Calculated properties

Calculations on the (100) face of HfZrO<sub>4</sub> (P2<sub>1</sub>, #4) (10.1 Å thick layer) with PBEsol yield an ionization potential of 7.10 eV.
Calculations on the (10-11) face of Si-XII (H-capped slab of thickness 5.8 Å) with PBE yield an ionization potential of 4.74 eV.
Calculations on the (010) face of Zn<sub>2</sub>HfSnO<sub>6</sub> (P2<sub>1</sub>/c, #14) (8.0 Å thick layer) with PBEsol yield an ionization potential of 6.55 eV.
Calculations on the (11-20) face of AsP (R3m, #160) (21.8 Å thick layer) with PBE yield an ionization potential of 4.82 eV.
With LDA, we obtain for a 2D sheet of delta-GaSe (3 ML) an ionization potential of 5.52 eV. In experiments on GaSe (P-6m2), the ionisation energy is 5.4 eV (ultraviolet photoemission in ultrahigh vacuum).
With r2SCAN+D3(BJ), we obtain for a 2D sheet of Cu<sub>2</sub>WP<sub>2</sub>Cl<sub>2</sub> (Fmm2, #42) (1 ML) (remark: doubtful) an ionization potential of 4.61 eV.
Calculations on the (100) surface of TiO2-II (Pbcn) (9.2 Å film) with PBE yield an ionization potential of 7.76 eV. As measured, TiO2 (phase not stated) has an ionisation energy of 7.3 eV.
Calculations on a two-dimensional crystal of GeBiSbTe4 (P2_1/m, #11) (1 layer) with LDA yield an ionization potential of 5.22 eV.
With PBE+D3(BJ), we obtain for a 2D sheet of AuBr (P4<sub>2</sub>/ncm, #138) (1 ML) an ionization potential of 5.34 eV.
With WC, we obtain for a sheet of GeSb2Se2Te2 (R3m) (1 layer) (remark: doubtful) an ionization potential of 5.88 eV.
Calculations on the (100) face of In<sub>2</sub>BSb<sub>3</sub> (Imm2, #44) (4.2 Å thick layer) with r²SCAN yield an ionization potential of 4.91 eV.
Calculations on the (010) surface of GaAl2Sb3 (Imm2) (19.8 Å film) with HSE06@PBE yield an ionization potential of 5.00 eV.